First-principles data

When orthorhombic TiTaCo2Al8 (#44) (+2% biaxial strain parallel to (001)) is calculated with PET-OMat-S (machine-learned potential), the cell volume per atom is 15.0 Å3/atom.

We ran MACE-MPA-0 (machine-learned potential) on orthorhombic PdAuSn8 (#21) and found that its cell volume per atom is 25.4 Å3/atom.

When tetragonal Fe2Co3Ag3 (#99) is calculated with SevenNet-l3i5 (machine-learned potential), the cell volume per atom is 14.1 Å3/atom.

When hexagonal zirconium monoarsenide (#194) (starting from the NiAs-type structure) is calculated with PBEsol, the cell volume per atom is 20.2 Å3/atom.

We ran r2SCAN on orthorhombic GeSi2C2Sn (#44) (external pressure of 3 GPa) and found that its cell volume per atom is 14.7 Å3/atom.

We ran r2SCAN on trigonal copper chromium disulfide (#164) and found that its cell volume per atom is 15.1 Å3/atom. In experiments on CuCrS2 (R3m), the volume is 16.35 Å³/atom (300 K, diffraction).

When hexagonal LuNbSe4 (#187) (+1% biaxial strain parallel to (0001)) is calculated with PBE+D3(BJ), the cell volume per atom is 23.6 Å3/atom.

When tetragonal NaLaSn2O6 (#121) is calculated with PBE, the cell volume per atom is 13.6 Å3/atom.

We ran r2SCAN on MgCd2HgTe4 (Cm) and found that its cell volume per atom is 35.0 Å3/atom.

When IrNi3Si8 (P4/mmm) is calculated with GFN1-xTB (tight binding), the cell volume per atom is 15.3 Å3/atom.

We ran GFN1-xTB (tight binding) on γ-CuI (F-43m) (-0.75% biaxial strain in the (111) plane) and found that its cell volume per atom is 29.4 Å3/atom. Measurements on unstrained CuI (F-43m) find a volume of 29.08 Å³/atom (diffraction).

We ran MEAM (force field) on B2 AlPd (Pm-3m) (+0.8% uniaxial strain along [110]) and found that its cell volume per atom is 13.3 Å3/atom.

We ran r2SCAN on orthorhombic HfZrW2Mo2 (#44) and found that its cell volume per atom is 18.2 Å3/atom.

When TiWCo4 (F-43m) (+2.25% biaxial strain in the (111) plane) is calculated with EAM (force field), the cell volume per atom is 13.3 Å3/atom.

We ran MACE-MPA-0 (machine-learned potential) on rhombohedral LuYAl2O6 (#155) and found that its cell volume per atom is 10.2 Å3/atom.

We ran r2SCAN on cubic bismuth ruthenium oxide (#227) and found that its cell volume per atom is 12.4 Å3/atom.

We ran PBEsol on tetragonal ZrWTe8 (#89) and found that its cell volume per atom is 28.9 Å3/atom.

We ran LDA on antiperovskite Ca3NBi (#221) and found that its cell volume per atom is 22.1 Å3/atom. When it is measured, the volume is 23.36 Å³/atom (diffraction).

When monoclinic CuGaI4 (#10) (external pressure of 1.5 GPa) is calculated with r2SCAN+D3(BJ), the cell volume per atom is 29.2 Å3/atom. In experiments on CuGaI4 (I-4) at ambient pressure, the volume is 35.91 Å³/atom (diffraction).

When orthorhombic CdZn2O3 (#44) (+1% biaxial strain parallel to (001)) is calculated with PBEsol, the cell volume per atom is 13.2 Å3/atom.

We ran rev-vdW-DF2 on cubic hafnium disilicide (#225) and found that its cell volume per atom is 20.2 Å3/atom. As measured, HfSi2 (Cmcm) has a volume of 16.23 Å³/atom (diffraction).

We ran PBEsol on Lu2Si2O7 (C2/m) (-2.4% uniaxial strain along [100]) and found that its cell volume per atom is 12.5 Å3/atom. In experiments on unstrained Lu2Si2O7 (C2/m), the volume is 12.51 Å³/atom (293 K, diffraction).

When cubic titanium(IV) carbide is calculated with PET-MAD-S 1.6 (machine-learned potential), the cell volume per atom is 10.3 Å3/atom. Experimentally, it has a volume of 10.13 Å³/atom (diffraction).

We ran LDA on rhombohedral calcium carbodiimide (#166) and found that its cell volume per atom is 13.8 Å3/atom. As measured, it has a volume of 14.54 Å³/atom (diffraction).